At the r²SCAN level, a (10-11) slab of ordered Ta0.5Nb0.5C (R-3m) (top layer Nb, then C) shows a work function of 3.43 eV. At the r²SCAN level, the (112) surface of Ca2Au3GaAl4 (P-4m2) (ending in AuAl over Ca2AuGaAl2) shows a work function of 3.98 eV. At the r²SCAN level, the (103) surface of SrCo2As2 (I4/mmm) (ending in Co over As) shows a work function of 3.67 eV. According to r²SCAN, a (10-10) slab of kagome iron monostannide (top layer FeSn, then Sn) has a work function of 4.38 eV. When FeSn (hexagonal kagome (alternating Fe3Sn and Sn2 layers), P6/mmm) is measured, the work function is 4.1 eV (film, (0001) face, secondary electron cut-off photoemission). According to r²SCAN, the (001) surface of MnFeCo6 (Amm2) (ending in MnCo3 over FeCo3) has a work function of 4.78 eV. According to r2SCAN+rVV10, a (10-1) slab of BiIn3Te (P21/m) (top layer In, then In and Bi) has a work function of 3.90 eV. According to r2SCAN+rVV10, a (001) slab of Bi2AgY (P4/nmm) (top layer Y, then Bi) has a work function of 3.09 eV. At the r²SCAN level, the (110) surface of Ti4Ir2O (Fd-3m) (ending in Ti2Ir over TiO) shows a work function of 3.84 eV. At the r²SCAN level, a (101) slab of GaRhY (Pnma) (top layer YRh, then Y) shows a work function of 3.07 eV. According to r2SCAN+rVV10, a (0001) slab of carbon (P63/mmc) (top layer C, then C and C) has a work function of 4.33 eV. In experiments on C (graphite (HOPG), P63/mmc), the work function is 4.56 eV ((0001) face, UPS secondary electron cut-off). According to r²SCAN, a (103) slab of ScLaSi (I4/mmm) (top layer a half layer of Sc, then Si) has a work function of 3.55 eV. According to r²SCAN, a (101) slab of Ga2AgSr5 (I4/mcm) (top layer Sr, then Ag) has a work function of 2.52 eV. According to r²SCAN, a (001) slab of AlInAu2Sr (P4/nmm) (top layer 2 In, then Au) has a work function of 4.05 eV. According to r²SCAN, a (101) slab of Ru2SrGe2 (I4/mmm) (top layer a half layer of Sr, then Ru) has a work function of 3.03 eV. At the r²SCAN level, a (110) slab of NaCl-type rhodium monohydride (top layer RhH, then RhH) shows a work function of 4.53 eV. According to r²SCAN, a (10-11) slab of CuLi2As (P63/mmc) (top layer Li, then LiCu) has a work function of 2.70 eV. At the r²SCAN level, a (0001) slab of Co7Sm2B3 (P6/mmm) (top layer SmCo2, then 3 Co) shows a work function of 3.66 eV. At the r²SCAN level, a (20-1) slab of Sc8Te3 (C2/m) (top layer Te, then Sc (out of ScTe) and Te) shows a work function of 3.73 eV. According to r²SCAN, a (110) slab of tetragonal pentavanadium trisilicide (top layer a half layer of Si, then 2 V) has a work function of 4.51 eV. At the r²SCAN level, a (001) slab of Pd3Te4 (C2/m) (top layer Te, then Pd) shows a work function of 5.05 eV. According to r²SCAN, the (10-11) surface of TiNbGaC (P-6m2) (ending in Ga over Ti and C) has a work function of 4.08 eV. At the r²SCAN level, the (110) surface of Y5Zn4Al (P4/mmm) (ending in Y5Zn4Al over Y5Zn4Al) shows a work function of 3.63 eV. According to r²SCAN, a (100) slab of GaMgN (P4/nmm) (top layer a half layer of GaMgN, then GaMgN) has a work function of 3.72 eV. According to r²SCAN, a (110) slab of Rh3Te2 (Cmcm) (top layer a half layer of Te, then Te) has a work function of 4.67 eV.